brucite H2MgO2
functional: vdW-DF2
remark: without LO-TO splitting
highest phonon wavenumber at q = 0 (without LO–TO splitting): 3667 cm⁻¹
experimental value: highest zone-centre phonon = 3698 cm⁻¹ (brucite, A2u O-H stretching mode, IR-active)

rock-salt LaS
functional: r2SCAN+rVV10
remark: without LO-TO splitting
highest phonon wavenumber at q = 0 (without LO–TO splitting): 264 cm⁻¹

delafossite CuFeO2
functional: LAK
remark: without LO-TO splitting
highest phonon wavenumber at q = 0 (without LO–TO splitting): 662 cm⁻¹
experimental value: highest zone-centre phonon = 692 cm⁻¹ (delafossite 3R rhombohedral, single crystal, 300 K, polarized micro-Raman)

spinel Cr2S4Zn (Fd-3m)
functional: DFT-PBE
remark: without LO-TO splitting
highest phonon wavenumber at q = 0 (without LO–TO splitting): 371 cm⁻¹

chalcopyrite CuGaS2 (I-42d)
functional: OFR2
remark: without LO-TO splitting
highest phonon wavenumber at q = 0 (without LO–TO splitting): 358 cm⁻¹
experimental value: highest zone-centre phonon = 372 cm⁻¹ (chalcopyrite, Raman spectroscopy)

fluorite-type SrCl2 (Fm-3m)
functional: HSEsol
remark: without LO-TO splitting
highest phonon wavenumber at q = 0 (without LO–TO splitting): 184 cm⁻¹

perovskite CoF3K (Pm-3m)
functional: revPBE+D3
remark: without LO-TO splitting
highest phonon wavenumber at q = 0 (without LO–TO splitting): 381 cm⁻¹
experimental value: highest zone-centre phonon = 423 cm⁻¹ (at room temperature, by infrared reflectivity, on a single crystal)

diamond-cubic Ge (Fd-3m)
functional: revPBE+D3
remark: without LO-TO splitting
highest phonon wavenumber at q = 0 (without LO–TO splitting): 292 cm⁻¹
experimental value: highest zone-centre phonon = 300.7 cm⁻¹ (diamond, single crystal, 298 K, Raman scattering)

T′-CuNd2O4
functional: revTPSS
remark: without LO-TO splitting
highest phonon wavenumber at q = 0 (without LO–TO splitting): 506 cm⁻¹
experimental value: highest zone-centre phonon = 511 cm⁻¹ (tetragonal T' structure, single crystal, infrared reflectivity)

portlandite (CaH2O2)
functional: optB86b-vdW
remark: without LO-TO splitting
highest phonon wavenumber at q = 0 (without LO–TO splitting): 3630 cm⁻¹
experimental value: highest zone-centre phonon = 3637 cm⁻¹ (portlandite, powder, FTIR)

BiITe (P3m1)
functional: DFT (LDA)
remark: without LO-TO splitting
highest phonon wavenumber at q = 0 (without LO–TO splitting): 152 cm⁻¹
experimental value: highest zone-centre phonon = 150 cm⁻¹ (trigonal layered ambient-pressure phase, single crystal, polarised Raman spectroscopy)

α′-Ga2S3 (Cc)
functional: r2SCAN+D3
remark: without LO-TO splitting
highest phonon wavenumber at q = 0 (without LO–TO splitting): 408 cm⁻¹
experimental value: highest zone-centre phonon = 407 cm⁻¹ (powder, Raman scattering)

AlC3Ta4 MAX phase
functional: r2SCAN+rVV10
remark: without LO-TO splitting
highest phonon wavenumber at q = 0 (without LO–TO splitting): 721 cm⁻¹
experimental value: highest zone-centre phonon = 685 cm⁻¹ (α, highest Raman-active mode, E1g, Raman spectroscopy)

α-Bi2Te3
functional: MS2
remark: without LO-TO splitting
highest phonon wavenumber at q = 0 (without LO–TO splitting): 142 cm⁻¹
experimental value: highest zone-centre phonon = 134 cm⁻¹ (tetradymite, Raman spectroscopy)

tetragonal BiOBr (P4/nmm)
functional: RPBE
remark: it relaxed far from the starting structure; without LO-TO splitting
highest phonon wavenumber at q = 0 (without LO–TO splitting): 460 cm⁻¹

GdFeO3 (Pnma)
functional: DFT (LDA)
remark: without LO-TO splitting
highest phonon wavenumber at q = 0 (without LO–TO splitting): 630 cm⁻¹
experimental value: highest zone-centre phonon = 640.5 cm⁻¹ (powder, 80 K, Raman)